Calculations on the rhombohedral Mo6LiNa3Se8 (11-20) surface in R-3 with DFT-r2SCAN yield a surface energy of 0.3 J m-2.
Calculations on orthorhombic Pt2Nb in Immm with DFT-r2SCAN yield a D_calc of 16.90 g/cm³, an E_compound − E_competing phases of -46 meV/atom, a crystal binding energy relative to isolated atoms of 6.70 eV per atom and a density of states at the Fermi level of 0.53 per eV per atom.
Calculations on tetragonal Hf5As4 in I4/m with DFT-r2SCAN yield a modulus of elasticity in shear of 37 GPa and a Young's modulus of 98 GPa.
Calculations on Li4Zn3S5 in R3m with DFT-HSE06 yield a theoretical smallest direct gap of 3.44 eV.
Calculations on tetragonal CaZnC2O6 in P-4n2 with PBE0 yield a theoretical VBM–CBM gap of 6.5 eV.
With DFT-r2SCAN, we obtain for cubic lanthanum hexaboride in Pm-3m a mean atomic volume of 10 A^3/atom. Measurements on it find a volume of 10.26 Å³/atom (diffraction).
Calculations on the cubic Ir2VTi3O (311) surface in Fd-3m with DFT-PBEsol yield a surface energy of 2.6 J m-2.
With the study of a defect (r²SCAN+rVV10, along one configuration coordinate), we obtain for S-site P (PS) in β-germanium disulfide an acceptor-related photoluminescence bandwidth (room temperature) of 0.33 eV and a Huang–Rhys parameter S of the defect center of 9.4.
Calculations on orthorhombic MoSn15Ti8O48 in Cmm2 with DFT-HSE06 yield a formation enthalpy of -2.2 eV per atom.
With the study of adsorption in the RPA (on RPBE's orbitals and structures), we obtain for the rhombohedral AgPt3 (0001) surface in R-3m (sites: 2) an energy of on-top CO relative to the most favourable alternative site in the random-phase approximation of -0.20 eV.
Calculations on monoclinic Sn2RaSe5 in P2_1/c with r²SCAN+rVV10 yield a mean atomic volume of 30 A^3/atom.
Calculations on the trigonal Hg2Zr2Hf2C3 (0001) surface in P-3m1 with DFT-PBEsol yield a surface energy of 1.0 J m-2.
With DFT-r2SCAN, we obtain for orthorhombic Lu2BaO4 in Cmcm a D_calc of 8.72 g/cm³, an E_compound − E_competing phases of 45 meV/atom and a crystal binding energy relative to isolated atoms of 6.68 eV per atom.
With DFT-HSE06, we obtain for triclinic V12AlCa3O32 in P1 a D_calc of 3.29 g/cm³ and an E_compound − E_competing phases of 52 meV/atom.
With r²SCAN+rVV10, we obtain for rhombohedral thallium metaborate in R-3c a mean atomic volume of 15 A^3/atom. Experimentally, TlBO2 (P41) has a volume of 15.91 Å³/atom (diffraction).
With r²SCAN+rVV10, we obtain for monoclinic Zr2KSe4 in P2_1/m a bulk modulus K of 35 GPa.